NdCa3O4 in R-3m, no. 166 was studied in r²SCAN, where its variation of reflectance R with polarisation at 633 nm equals 16 points, its average interband ε_2 from 800 to 2500 nm equals 0.0, its average C_abs/V of a small sphere in water (λ = 700–1350 nm) equals 31.5 μm² per μm³ and its average C_abs/V of a small sphere in water (λ = 400–700 nm) equals 13.5 μm² per μm³.
BiNiY in P6_3mc, no. 186 (temperature: 300) was studied in Boltzmann equation in PET-MAD, on a structure that the potential relaxed and DFT didn't (remark: without scattering by electrons), where its MLIP-BTE ⟨κ_lat⟩ at room temperature equals 3.10 W m-1 K-1, its largest principal value of the lattice thermal conductivity tensor at room temperature (machine learning interatomic potential, phonon BTE) equals 3.18 W m-1 K-1, its κ_L along the lowest-κ direction at room temperature (MLIP, BTE) equals 2.92 W m-1 K-1, its anisotropy factor κ_lat(max)/κ_lat(min) at room temperature from the BTE with MLIP force constants equals 1.09, its isotopically pure mean κ_L at room temperature (MLIP, BTE) equals 3.11 W m-1 K-1 and its phonon thermal conductivity along a at room temperature from the BTE with MLIP force constants equals 3.18 W m-1 K-1.
Within r²SCAN, HgCuZr2Hf2(103) surface in P4/mmm, no. 123 is found to have a vacuum work function of 4.18 eV.
Within HSE, potassium vanadium trioxide (KVO3) in C2/c, no. 15 is found to have a calculated direct gap E_g^dir of 4.85 eV. When KVO3 (Pbcm) is measured, the band gap is 3.1 eV (powder, 295 K, diffuse reflectance).